{"formula": "TaS2", "case": "sheet, +2% biaxial strain in its plane", "xc": "PET-OMat-S (machine-learned potential)", "lowest optical-branch frequency at the BZ center (negative for an imaginary mode) [cm⁻¹]": 212.4}
{"formula": "rock-salt RbCl", "xc": "RPBE", "volume per atom [Å³ per atom]": 41.3, "experiment": "volume 35.60 Å³/atom (diffraction)"}
{"formula": "RuFeCS", "sg": "Pmn21, No. 31", "xc": "PBE", "remark": "doubtful: it includes the strain energy of another functional's geometry", "formation energy per atom [eV per atom]": 0.30}
{"formula": "Li6O2ClBr", "sg": "P4/mmm", "xc": "PBE", "remark": "doubtful", "hole effective mass (harmonic mean over directions) [m_0]": 1.171}
{"formula": "ordered Mg0.5Hg0.5I2", "sg": "P-4m2, No. 115", "case": "-1.5% (001) biaxial strain", "xc": "PBE+D3(BJ)", "theoretical bandgap energy [eV]": 1.78}
{"formula": "YBi2O4Cl", "sg": "P4/mmm, No. 123", "case": "uniaxial [001] strain of +2.25%", "xc": "revTPSS", "remark": "doubtful", "hole effective mass (harmonic mean over directions) [m_0]": 0.950}
{"formula": "NbMoN2", "sg": "P-3m1", "xc": "AM05", "theoretical bandgap energy [eV]": 0.00}
{"formula": "cubic InAs", "sg": "F-43m, No. 216", "case": "(001) in-plane biaxial strain of +2%, no out-of-plane cell relaxation", "xc": "GFN1-xTB (tight binding)", "remark": "without LO-TO splitting", "highest-frequency Γ mode without LO–TO splitting [cm⁻¹]": 212, "experiment": "unstrained InAs (F-43m): highest zone-centre phonon 217 cm⁻¹ (at room temperature, by Raman scattering)"}
{"formula": "Ta2O5", "sg": "Pmmn", "case": "+0.75% uniaxial strain along [001]", "xc": "PBEsol", "hole effective mass (harmonic mean over directions) [m_0]": 2.250, "elastic strain energy [meV per atom]": 0.782, "uniaxial stress (tension positive) [GPa]": 2.548}
{"formula": "wurtzite BeTe", "case": "uniaxial [11-20] strain of -0.75%", "xc": "LDA", "volume per atom [Å³ per atom]": 21.4}
{"formula": "Mg2GeSiO6", "sg": "R3, No. 146", "case": "R3 ordering, 12% unlike pairs", "xc": "rigid-ion Morse (force field)", "energy per atom referenced to the R3-ordered phase with 25% unlike pairs [meV per atom]": 71.52}
{"formula": "RbCsPtI6", "sg": "F-43m, No. 216", "xc": "PBEsol", "incompressibility [GPa]": 12}